DFT results

crystal & space group & case & experiment & theory & remark & result \\
\hline
CdSnBi2 & Fm-3m & at 3 GPa & - & DFT (r2SCAN) & - & DOS within ~0.2 eV of E$_{F}$ 0.528 states/eV per atom; average Fermi velocity 9.334 10⁵ m/s \\
Nb2ZrTaW4Si4 & Amm2 & - & - & DFT (r2SCAN) & - & Debye temperature (elastic) 420.0 K \\
tetragonal Sr$_{4}$Sn$_{3}$O$_{10}$ & I4/mmm & (100) plane strained biaxially by +1.6% & - & r²SCAN50 & - & theoretical smallest direct gap 7.189 eV \\
hexagonal InPO$_{4}$ (indium phosphate) & P6$_{2}$22 & - & - & hybrid DFT (HSE06) & - & ΔH$_{f}$ -2.09 eV atom⁻¹ \\
tetragonal VAg$_{6}$In & P4/mmm & - & - & hybrid DFT (HSE06) & not the ground state & ΔH$_{f}$ 0.03 eV atom⁻¹ \\
rhombohedral Sc$_{4}$RuPd$_{2}$Zn & R$\bar{3}$m & - & - & TM & doubtful: it includes the strain energy of another functional's geometry & ΔH$_{f}$ -0.64 eV atom⁻¹ \\
tetragonal Gd$_{3}$Al & P4mm & - & - & DFT (PBEsol) & not the ground state & theoretical density 7.907 g/cc; mean nearest-neighbour (NN) spacing 3.317 Å; a 4.717 Å; unit-cell parameter c 4.708 Å; average distance from the Gd site to its first coordination shell 3.312 Å \\
orthorhombic CoIrNiAl & Pmmm & - & - & MS-B86bl & - & DOS within ~0.2 eV of E$_{F}$ 0.721 states/eV per atom; average Fermi velocity 3.625 10⁵ m/s; spin polarization P close to the Fermi level -16.64 %; maximum local spin moment 1.634 Bohr magnetons \\
trigonal In$_{3}$AsSb$_{2}$ & P$\bar{3}$m1 & P3m1 configuration, 33% heteroatomic pairs & - & DFT (PBEsol) & doubtful: a label or description may not fit the structure that was computed & DOS within ~0.4 eV of E$_{F}$ 0.531 states/eV per atom; relative energy vs. the P$\bar{3}$m1 ordering with 33% heteroatomic pairs 0.352 meV/atom \\
SmPt2Zn2 & P4/mmm & - & - & DFT (r2SCAN) & - & V/N 19.2 Å³ per atom \\
tetragonal V$_{5}$Ru$_{4}$Co & P4/mmm & - & - & DFT (r2SCAN) & - & DOS within ~0.2 eV of E$_{F}$ 0.888 states/eV per atom; spin polarization P close to the Fermi level 69.65 %; maximum local spin moment 1.506 Bohr magnetons \\
ZnCoC4N4Se4 & I-4 & - & - & MACE-MPA-0 (machine-learned potential) & - & V/N 23.4 Å³ per atom \\
Co3BSn & Pm-3m & +1.5% shear strain between [001] and [110] & - & DFT (PBEsol) & - & DOS within ~0.2 eV of E$_{F}$ 0.671 states/eV per atom; strain energy 0.552 meV/atom; shear stress component 1.059 GPa \\
tetragonal BaCo$_{6}$As$_{2}$ & P4/mmm & (001) plane strained biaxially by +2.4% & - & DFT (LDA) & - & total magnetic moment per atom 0.73 μ_B/atom \\
RuWPtAl & F-43m & - & - & hybrid DFT (HSE06) & doubtful: it includes the strain energy of another functional's geometry & ΔH$_{f}$ -0.01 eV atom⁻¹ \\
SiS2 & C2 & - & SiS2 (I-42d): volume 21.34 Å³/atom (diffraction) & DFT (PBEsol) & - & V/N 27.2 Å³ per atom \\
cubic Co$_{7}$Ag & Fm$\bar{3}$m & cell parameters taken from Rh$_{7}$Ag & - & DFT (PBEsol) & - & DOS within ~0.2 eV of E$_{F}$ 1.552 states/eV per atom; spin polarization P close to the Fermi level -77.26 %; maximum local spin moment 1.845 Bohr magnetons \\
TaNbSSe3 & P-3m1 & at 8 GPa & - & DFT (LDA) & - & theoretical energy gap 0.00 eV \\
tetragonal Cs$_{2}$ZrClBr$_{5}$ & I4mm & - & - & LAK & doubtful: it includes the strain energy of another functional's geometry & ΔH$_{f}$ -2.14 eV atom⁻¹ \\
trigonal In$_{3}$AlNAs$_{3}$ & P3m1 & - & - & hybrid DFT (HSE06) & - & V/N 23.5 Å³ per atom \\
tetragonal ScMnGe & P4/nmm & - & - & DFT (PBEsol) & - & C$_{44}$ 63.73 GPa; ν$_{VRH}$ 0.265; longitudinal wave velocity of the polycrystalline aggregate 5.871 km/s; shear sound speed (polycrystalline) 3.320 km/s; Debye temperature (elastic) 435.8 K \\
monoclinic CrRh$_{2}$Te$_{4}$ & C2/m & biaxially strained by -3% in the (100) plane, cell otherwise fixed & - & BEEF-vdW & - & DOS within ~0.2 eV of E$_{F}$ 0.654 states/eV per atom; spin polarization P close to the Fermi level 2.38 %; maximum local spin moment 2.348 Bohr magnetons \\
Pd2Si & P-62m & +1% biaxial strain in the (10-10) plane & - & DFT (PBEsol) & - & DOS within ~0.2 eV of E$_{F}$ 0.209 states/eV per atom; strain energy 1.548 meV/atom; half-trace of the in-plane stress tensor (compression negative) 1.629 GPa \\
BaSrBi4O8 & Cm & - & - & DFT (LDA) & - & m$_{e}$* 0.45 m₀ \\
UAsTe & P4/nmm & - & UAsTe (UGeTe type, I4/mmm): ordered moment 1.6 μB (for U) & DFT (PBEsol) & - & DOS within ~0.2 eV of E$_{F}$ 2.585 states/eV per atom; spin polarization P close to the Fermi level 88.12 %; maximum local spin moment 2.004 Bohr magnetons \\
SrCaP4 & C2 & at 2 GPa & - & DFT (r2SCAN) & - & V/N 21.5 Å³ per atom \\
bismite (bismuth(III) oxide) & - & under uniaxial strain of -1% in the [100] direction & - & DFT (PBEsol) & doubtful & m$_{e}$* 1.08 m₀ \\
trigonal GaAl$_{5}$As$_{4}$Sb$_{2}$ & P3m1 & sheared by +5.4% between the [0001] and [1$\bar{1}$00] axes & - & AM05 & - & theoretical energy gap 0.00 eV \\
triclinic C$_{18}$H$_{12}$N$_{2}$S$_{2}$ & P$\bar{1}$ & - & - & r²SCAN+D3(BJ)-ATM & - & theoretical smallest direct gap 0.903 eV \\
tetragonal Pd$_{6}$AgAuZn$_{4}$ & I4/mmm & - & - & BEEF-vdW & doubtful: it includes the strain energy of another functional's geometry & ΔH$_{f}$ -0.41 eV atom⁻¹ \\
tetragonal Al$_{2}$GaP$_{2}$As & I4mm & - & - & DFT (LDA) & - & ΔH$_{f}$ -0.25 eV atom⁻¹ \\
orthorhombic Y$_{2}$TaCo$_{2}$ & Immm & (001) plane strained biaxially by -1.5% & - & SOGGA & - & V/N 18.2 Å³ per atom \\